Calculated properties

Q: What does r2SCAN+SOC give for Nb11Os (space group Immm) (at 3 GPa)?
A: The average volume per atom is 17.3 Å^3/atom.

Q: What does r2SCAN+D3(BJ) give for 6H-Ba<sub>3</sub>O<sub>9</sub>SrTa<sub>2</sub>?
A: The static dielectric constant ε<sub>0</sub> is 19.6.

Task: estimate the MS-B86bl result for tetragonal intermetallic Ta<sub>3</sub>W<sub>2</sub>Mo (space group #123).
Answer: DOS near E<sub>F</sub> (about ±0.2 eV) 0.725 states/eV per atom

Task: estimate the r2SCAN+D3(BJ)-ATM result for Al5N4 (space group R-3m).
Answer: DOS near E<sub>F</sub> (about ±0.2 eV) 0.039 states/eV per atom

Task: estimate the PET-OMat-S (machine-learned potential) result for rhombohedral silver iridium sulfide (AgIrS<sub>2</sub>) (space group #166).
Answer: G<sub>Hill</sub> 22.73 GPa, polycrystalline Young's modulus (Hill) 63.23 GPa, c<sub>11</sub> 142.7 GPa, c<sub>12</sub> 56.59 GPa, c<sub>13</sub> 67.09 GPa and c<sub>33</sub> 222.1 GPa

Task: estimate the r2SCAN+D4 result for ThOHF (space group R-3m) (remark: without LO-TO splitting).
Answer: top zone-centre optical mode 1427 cm⁻¹

Task: estimate the DFT-r2SCAN result for orthorhombic intermetallic TaNb<sub>2</sub>Co<sub>2</sub>Mo (space group #65) (fixed TaNb<sub>2</sub>W<sub>2</sub>Mo cell).
Answer: net magnetization 0.54 μ_B/atom

Task: estimate the DFT-PBEsol result for Li2Al2Se3Te (space group C2).
Answer: shear sound speed (polycrystalline) 2.073 km/s and Debye temperature from elastic wave velocities 238.0 K

Task: estimate the DFT-PBEsol result for tetragonal intermetallic Sc<sub>2</sub>Au<sub>2</sub>ZnCu (space group #139).
Answer: c<sub>33</sub> 220.2 GPa, c<sub>44</sub> 60.13 GPa, Poisson's ratio (Hill) 0.318, longitudinal wave speed c<sub>L</sub> in a polycrystal 4.310 km/s, shear sound speed (polycrystalline) 2.226 km/s and Debye temperature from elastic wave velocities 290.7 K

Q: What does HSE03 give for WAlO4 (space group Cmmm)?
A: The average volume per atom is 9.9 Å^3/atom.
When WAlO4 (C2/m) is measured, the volume is 9.78 Å³/atom (diffraction).

Q: What does DFT-HSE06 give for tetragonal potassium silver fluoride (K<sub>2</sub>AgF<sub>5</sub>) (space group #123) (remark: doubtful: it relaxed to a cell whose proportions differ from the given one's by over 8%)?
A: The calculated band gap is 1.55 eV.

Q: What does DFT-r2SCAN give for WNbMo4 (space group P-3m1)?
A: The density ρ is 11.41 g/cm^3, the mean nearest-neighbour (NN) spacing is 2.737 Å, the unit cell dimension a is 4.492 Å, the c-axis length is 5.499 Å and the average of the 8 shortest interatomic distances from the W site is 2.751 Å.